Within SevenNet-0 (machine-learned potential), BaMgIn3 (space group I-4m2) (uniaxially strained by -1.5% along [100]) is found to have an atomic volume of 30 A^3/atom. Within EAM (force field), PdPt4 (space group C2/m) is found to have an atomic volume of 15 A^3/atom. Within r²SCAN, Co4Al2Si3Ge (space group Cm) is found to have an a of 11.46 Å, a b of 3.918 Å, a c lattice constant of 6.794 Å, a crystallographic density Dx of 6.029 g/cm³, an average nearest-neighbor distance of 2.293 Å and a cell angle beta (conventional cell) of 126.3 degrees. Within GGA-PBEsol, IrAgCu2 (space group P2/m) is found to have an E_form of 0.2 eV per atom. Within PET-OMat-S (machine-learned potential), NbMoC2 (space group P-6m2) is found to have an atomic volume of 11 A^3/atom. Within GGA-PBEsol, Ag2Sn5 (space group C2/m) (lattice parameters set to Ag2In5 values) is found to have an average nearest-neighbor distance of 2.997 Å and an average distance from the Sn site to its 12 nearest neighbors of 3.206 Å. Within HSE, Fe3CoPtNi7 (space group Pmmm) is found to have an atomic volume of 12 A^3/atom. CsCdCO3H (space group P-6m2) was studied in SevenNet-0+D3(BJ) (machine-learned potential) (remark: doubtful: it relaxed to a cell whose proportions differ from the given one's by over 8%), where its atomic volume equals 16 A^3/atom. Within Stillinger-Weber (force field), Hg8SSe7 (space group P3m1) is found to have a C44 of 17.51 GPa, a ν_VRH of 0.338, a longitudinal sound speed in the polycrystalline material of 3.112 km/s, a transverse elastic wave velocity in the polycrystal of 1.539 km/s and a Debye temperature derived from elastic moduli of 169.9 K. NbPdSi (space group Pnma) (biaxially strained by +2.4% in the (010) plane, cell otherwise fixed) was studied in optB88-vdW, where its density of states N(E) averaged over approximately EF ± 0.4 eV equals 0.586 states/eV per atom. C34H30N4S2 (space group P-1) (P = 2 GPa) was studied in r²SCAN+D3(BJ), where its atomic volume equals 9 A^3/atom. Experimentally, C34H30N4S2 (P-1) at ambient pressure has a volume of 10.35 Å³/atom (293 K, diffraction). Within r²SCAN, La3Cu (space group P4/mmm) is found to have a calculated electronic band gap of 0.0 eV. C4H10Cl2N10Zn (space group C2/c) (biaxially strained by +2.4% in the (001) plane) was studied in ωB97X, where its calculated minimum direct energy gap equals 10.50 eV. Within MS-PBEl, CrMn3 (space group Pm-3m) is found to have an atomic volume of 11 A^3/atom. GaAlNBi (space group P3m1) was studied in GGA-PBEsol, where its calculated electronic band gap equals 0.0 eV. Within SevenNet-0 (machine-learned potential), Mn4CoRh7Al4 (space group P-43m) is found to have an atomic volume of 14 A^3/atom. Within DFT-LDA, C2H6Cl5SeTa (space group Cmc21) (+3.38% shear strain between [001] and [100]) is found to have a directional harmonic mean hole mass ⟨1/mh*⟩⁻¹ of 4.029 m_e. tetramanganese nitride (Mn4N) (space group Pm-3m) (biaxially strained by -1.5% in the (110) plane) was studied in DFT-LDA, where its atomic volume equals 9 A^3/atom. When unstrained Mn4N (Pm-3m) is measured, the volume is 11.57 Å³/atom (diffraction). Within r²SCAN, C27H20OSe2 (space group P-1) is found to have an electron band mass of 3.96 m_e. Ba2Au6MgTl5 (space group Pm) was studied in HISS, where its calculated electronic band gap equals 0.0 eV. Within PET-OMat-S (machine-learned potential), Hf4MnCu (space group P4/mmm) (uniaxially strained by +1% along [100]) is found to have an atomic volume of 18 A^3/atom. LaAg2O4 (space group I41/a) (+0.75% biaxial strain in the (001) plane) was studied in PET-MAD-S 1.6+D3(BJ) (machine-learned potential), where its strain energy equals 0.729 meV per atom and its mean in-plane normal stress in the tension-positive convention equals 1.162 GPa. Within LAK, Y2TaP3O (space group Immm) (remark: doubtful: it includes the strain energy of another functional's geometry) is found to have an E_form of -1.5 eV per atom. Within PET-OMAD-S (machine-learned potential), Cd3Sn3Se5Te (space group C2/m) is found to have a frequency of the lowest Γ-point optical mode (negative values denote imaginary frequencies) of 30.79 1/cm.